Computed values

We ran GGA-PBE on TaPbSe2 [P-6m2] (at 1 GPa) and found that its volume is 24.6 Å³ per atom. Measurements on TaPbSe2 (P-6m2) at ambient pressure find a volume of 23.96 Å³/atom (diffraction).

We ran AM05 on face-centered cubic gold and found that its volume is 16.9 Å³ per atom. In experiments on it, the volume is 16.96 Å³/atom (diffraction).

We ran PBE0@PBE on bismuth niobate [Cmmm] and found that its calculated band gap E_g is 3.49 eV. In the lab, BiNbO4 (phase not stated) shows a band gap of 2.6 eV.

We ran HSE06 on a sheet of Ga2SeS (remark: doubtful) and found that its E_vac − E_CBM is 3.50 eV.

We ran GGA-PBE on Cr4NbN5 [Immm] (lattice fixed to that of Ti4NbN5) and found that its density of states N(E) averaged over approximately E_F ± 0.2 eV is 0.424 states/eV per atom, its near-E_F spin polarization is 27.83 % and its highest spin magnetic moment among all atomic sites is 2.476 μB.

When TlGaSeTe [R3m] is calculated with PBE+D3(BJ), the a-axis length is 4.084 Å, the unit-cell edge length c is 24.55 Å, the calculated density is 6.755 g/cc, the mean nearest-neighbour (NN) spacing is 2.659 Å, the distance from gallium to the closest atom in its first coordination shell is 2.573 Å and the longest Ga bond length in the first coordination shell is 2.631 Å.

When Y2CdP2Br2 [R3m] ((0001)-plane biaxial strain: -0.75%) is calculated with r²SCAN, the E_strain is 1.048 meV/atom and the half-trace of the in-plane stress tensor (compression negative) is -0.697 GPa.

When HfV3O8 [Pmm2] is calculated with GGA-PBE, the volume is 12.6 Å³ per atom.

When ordered Ba0.5Sr0.5As2O6 [P2/m] is calculated with MACE-MPA-0 (machine-learned potential), the K_0 is 104 GPa.

When SbBr3 [C2/m] (-2.4% uniaxial strain along [100]) is calculated with r2SCAN+D4, the calculated lowest direct bandgap is 2.459 eV.

When rock salt lanthanum nitride [Fm-3m] is calculated with r2SCAN+rVV10, the volume is 18.5 Å³ per atom. In the lab, LaN (Fm-3m) shows a volume of 18.30 Å³/atom (diffraction).

When ordered In0.5Ga0.5As0.5Sb0.5 [P222_1] is calculated with GGA-PBE, the volume is 29.7 Å³ per atom.

When ordered Sn0.5Si0.5O2 [P-3m1] is calculated with GGA-PBEsol, the calculated lowest direct bandgap is 1.821 eV.

When Al3Ga3WO12 [R3] is calculated with LDA, the volume is 9.4 Å³ per atom.

We ran PET-OMAD-S (machine-learned potential) on a freestanding sheet of thallium gallium telluride and found that its lowest optical phonon frequency at Γ (imaginary shown as negative) is 31.06 cm^-1.

When MnFeCo2 [Cmm2] is calculated with optB88-vdW, the calculated band gap E_g is 0.00 eV.

We ran CHGNet 0.3.0 (machine-learned potential) on TaTiN2 [P4/mmm] (+2.4% biaxial (001) strain at constant perpendicular cell length) and found that its lowest optical phonon frequency at Γ (imaginary shown as negative) is -98.19 cm^-1.

When indium sulfide [R-3m] is calculated with LDA, the lowest optical phonon frequency at Γ (imaginary shown as negative) is -84.69 cm^-1.

When strontium hydride chloride [P4/nmm] is calculated with PBE+D3(BJ), the static dielectric constant κ is 8.8.

When NiAs-type aluminum phosphide [P6_3/mmc] ((0001)-plane biaxial strain: -0.5%) is calculated with GGA-PBE (remark: without LO-TO splitting), the top zone-centre optical mode is 424 cm^-1.

We ran optB88-vdW on LaLuO3 [P-3m1] and found that its calculated lowest direct bandgap is 3.212 eV. In experiments on LaLuO3 (Pnma), the optical gap is 5.6 eV (at an unstated temperature, on a single crystal).

We ran GFN1-xTB (tight binding) on 27R-silicon carbide ((0001)-plane biaxial strain: +1%) and found that its volume is 11.5 Å³ per atom. As measured, unstrained SiC (27-layer polytype, R3m) has a volume of 10.34 Å³/atom (diffraction).

When ordered Hf0.25Zr0.25Ti0.5O2 [Cmm2] is calculated with GGA-PBEsol, the formation energy is -3.33 eV/atom.

We ran GGA-PBE on tetragonal barium carbide and found that its lowest optical phonon frequency at Γ (imaginary shown as negative) is 148.5 cm^-1 and its ⟨ε_∞⟩ is 3.474.

We ran GGA-PBE on Sr2MnVO6 [P4/mmm] and found that its formation energy is -2.54 eV/atom.

We ran MACE-MPA-0 (machine-learned potential) on Nd2TiAlO6 [P4/mmm] (remark: not the ground state) and found that its formation energy is -3.28 eV/atom.

When AlB6N7 [Fmm2] is calculated with LDA, the calculated band gap E_g is 3.05 eV.

When Rb4GaVF12 [P-3m1] is calculated with GGA-PBEsol (remark: doubtful), the ⟨ε_∞⟩ is 2.272.

We ran GGA-PBEsol on Ta2WMo2 [C2/m] (+0.5% biaxial strain in the (001) plane) and found that its longest Mo bond length in the first coordination shell is 2.771 Å and its lattice strain perpendicular to the (001) planes is -0.561 %.

When ordered In0.5Ga0.5N [R-3m] is calculated with GGA-PBEsol (remark: doubtful), the ⟨ε_∞⟩ is 9.680 and the static refractive index n(0) averaged over directions is 3.111.

When Cs2S [Fm-3m] is calculated with LDA, the K_0 is 21 GPa. In the lab, Cs2S (Pnma) shows a bulk modulus of 6.7 GPa.

When SnGeSiN4 [Cm] is calculated with GLLB-SC, the calculated lowest direct bandgap is 2.365 eV.